First-principles data

Sn4Ge6SiC (Cm) was studied in r²SCAN, where its mean atomic volume equals 24 Å3/atom.

Sr2Cu2ZnO2S2 (I4/mmm) was studied in SevenNet-0 (machine-learned potential), where its mean atomic volume equals 16 Å3/atom.

Within r²SCAN, Hf9Ta2NbO3 (P-3m1) is found to have a mean atomic volume of 17 Å3/atom.

tetragonal PdMnNb₂ (P4/mmm) was studied in GGA-PBEsol, where its mean atomic volume equals 15 Å3/atom.

In the lab, Ag4Sc (I4/m) shows a volume of 17.58 Å³/atom (diffraction). tetragonal Ag₄Sc (I4/m) was studied in SevenNet-0 (machine-learned potential), where its mean atomic volume equals 19 Å3/atom.

Within r²SCAN, tetragonal Zn₄Ni₂Y (P4₂/mnm) is found to have a mean atomic volume of 15 Å3/atom.

Within GGA-PBEsol, orthorhombic Co₄Ti₃Ge₄ (Immm) is found to have a mean atomic volume of 13 Å3/atom.

monoclinic Sn₂Si₅C (Cm) was studied in r²SCAN, where its mean atomic volume equals 20 Å3/atom.